Calculations on Au substituting for Ni in Mg2NiO4 [Imma] (1 in 8) with r²SCAN+rVV10 yield a total spin magnetic moment of the cell of 1 μB and a maximum spin magnetic moment on a single atom of 0.513 μB.
Calculations on a neutral missing As atom (site 8 of 8) in ordered In$_{0.375}$Ga$_{0.125}$Al$_{0.5}$As [Pm, no. 6] (32-atom cell, chemical potentials of the pure elements) with GAM (remark: doubtful: it includes the strain energy of another functional's geometry) yield an E$_{form}$ of 2.27 eV.
Calculations on a neutral Cl interstitial in LaSeCl [Pnma] (24-atom cell, from the pure elements) with rSCAN (remark: doubtful: it includes the strain energy of another functional's geometry) yield an E$_{form}$ of 1.97 eV.
With vdW-DF3-opt1, we obtain for a (001)-oriented V$_{2}$Mo$_{5}$ surface [C2/m, no. 12] (thickness t = 13.6 Å) (remark: doubtful: it includes the strain energy of another functional's geometry) a surface formation energy of 3.54 J/m2.
With DFT (LDA), we obtain for the (110) surface of AgP3O8 [C2/m] (4.1 Å film) an electron affinity of 3.87 eV.
With MGGAC, we obtain for a neutral native N interstitial in Nb$_{2}$V$_{2}$CN$_{3}$ [P3m1, no. 156] (32-atom supercell) an electronic DOS in a window of about ±0.4 eV centered on the Fermi energy of 0.353 states/eV per atom.
Calculations on the (100) surface of CaTiF6 [C2/m] (12.3 Å film) with DFT-HSE06 yield a computed bandgap of 6.83 eV.
With DFT-PBEsol, we obtain for a neutral N vacancy (site 1 of 3) in Ta4Nb4CN3 [P3m1] (48-atom cell) an electronic DOS in a window of about ±0.4 eV centered on the Fermi energy of 0.470 states/eV per atom.
Measurements on bulk YB2C2 (phase not stated) find a band gap of 0 eV (a metal, no gap). With DFT-PBEsol, we obtain for a (101)-oriented YB$_{2}$C$_{2}$ surface [I4/mcm, no. 140] (thickness t = 6.4 Å) a computed bandgap of 0.00 eV.
Calculations on a (100)-oriented BiSO surface [I4/mmm, no. 139] (thickness t = 7.8 Å) with DFT-r2SCAN yield a mean NN distance of 2.104 angstrom, a slab thickness between the outermost nuclei of 5.902 angstrom and a smallest interatomic separation of 2.064 angstrom.
As measured, AgAlS2 (I-42d) has a volume of 20.80 Å³/atom (diffraction). With DFT-r2SCAN, we obtain for chalcopyrite AgAlS$_{2}$ [I$\bar{4}$2d, no. 122] a cell volume per atom of 21.2 Å^3/atom.
With DFT-HSE06, we obtain for Bi on the Sn site (3-fold site) in Sn$_{2}$Ge$_{4}$SeTe$_{5}$ [P3m1, no. 156] (site fraction 1/6) (remark: doubtful: it includes the strain energy of another functional's geometry) an energy of substitution of 0.96 eV.
Calculations on a slab model of the (110) surface of Sc$_{3}$BC$_{3}$ (~12 Å thick, indexed on the ordered crystal's axes, outermost Sc replaced by Mg) with DFT-r2SCAN yield an electronic DOS in a window of about ±0.2 eV centered on the Fermi energy of 0.366 states/eV per atom.
Calculations on Co substituting for S (site 1 of 3) in ZrS3 [P21/m] (1 in 24) with r²SCAN+rVV10 yield a total spin magnetic moment of the cell of 1 μB and a maximum spin magnetic moment on a single atom of 1.319 μB.
With DFT-r2SCAN, we obtain for Tl on the In site in ordered IrIn$_{0.2}$Al$_{0.8}$ [P4/mmm, no. 123] (site fraction 1/4) an energy of substitution of 1.48 eV.
With r²SCAN+D3(BJ), we obtain for Bi substituting for Ta (next to 6 S) in TaWS3Se [P1] (1 in 4) an electronic DOS in a window of about ±0.4 eV centered on the Fermi energy of 0.356 states/eV per atom.
Calculations on TiRhPtPd [P$\bar{1}$, no. 2] with AM05 yield an electronic DOS in a window of about ±0.4 eV centered on the Fermi energy of 0.642 states/eV per atom.
With DFT-HSE06, we obtain for InGa2As3 [Pmm2] a computed largest spacing between adjacent energy levels near the Fermi level of 0.881 eV and a computed E$_{LUMO}$ − E$_{HOMO}$ of 0.881 eV.
With DFT-PBEsol, we obtain for a (11$\bar{2}$0)-oriented AgAlSe$_{2}$ surface [R$\bar{3}$m, no. 166] (thickness t = 7.4 Å) an ionization energy of 5.98 eV.
Calculations on a (11$\bar{2}$0)-oriented Nb$_{4}$NiInC$_{2}$ surface [P$\bar{6}$m2, no. 187] (thickness t = 7.8 Å) with SG4 (remark: doubtful: it includes the strain energy of another functional's geometry) yield a surface formation energy of 2.67 J/m2.
Calculations on a two-dimensional crystal of AgCoCl$_{3}$ [Cmc2$_{1}$, no. 36] (1-layer-thick film) with HSE06+D3 (remark: not the ground state) yield a mean NN distance of 2.342 angstrom, a thickness d from the bottommost to the topmost atom of 8.229 angstrom, a cell length a of 3.784 angstrom and a b lattice parameter of 6.338 angstrom.
With DFT-PBEsol, we obtain for FeBi$_{2}$F$_{8}$ [C2/m, no. 12] a heat of formation of -2.25 eV atom⁻¹.
With DFT-r2SCAN, we obtain for La$_{3}$Pt$_{4}$Ge$_{4}$ [Immm, no. 71] an electronic DOS in a window of about ±0.4 eV centered on the Fermi energy of 0.605 states/eV per atom.
Calculations on Ba$_{2}$TlPCl$_{2}$ [P$\bar{6}$m2, no. 187] with DFT-r2SCAN yield a computed bandgap of 0.79 eV.
Calculations on a slab model of the (110) surface of ScPtSn (approx. thickness 9 Å, Au instead of the outermost Pt) with DFT (LDA) yield a work function Φ of 4.46 eV.
With DFT-r2SCAN, we obtain for a (10$\bar{1}$0)-oriented Sc$_{2}$PdGa$_{3}$ surface [P6$_{3}$/mmc, no. 194] (thickness t = 4.6 Å) a mean NN distance of 2.735 angstrom, a slab thickness between the outermost nuclei of 3.527 angstrom and a smallest interatomic separation of 2.558 angstrom.
Calculations on the neutral N interstitial in RuRh$_{2}$ [P$\bar{3}$m1, no. 164] (Ru-rich limit, 27-atom supercell) with MS2 (remark: doubtful: it includes the strain energy of another functional's geometry) yield an E$_{form}$ of 1.26 eV.
With HSE06+BSE, we obtain for CaH4O2Cl2 [C2/m] a median energy of optical excitations of 8.558 eV.
Calculations on Ag substituting for Cu in Hf2CuAs4 [P-4m2] (1 in 4) with DFT-HSE06 yield an electronic DOS in a window of about ±0.4 eV centered on the Fermi energy of 0.163 states/eV per atom.
With DFT-HSE06, we obtain for CaYS2 [P63/mmc] an electronic DOS in a window of about ±0.4 eV centered on the Fermi energy of 0.299 states/eV per atom.
With DFT-r2SCAN, we obtain for the (110) surface of TaTe2Br2 [C2/m] (11.1 Å film) a work function Φ of 5.13 eV.
Calculations on Ag3PSe4 [P-43m] with DFT-PBEsol yield a computed bandgap of 0.00 eV.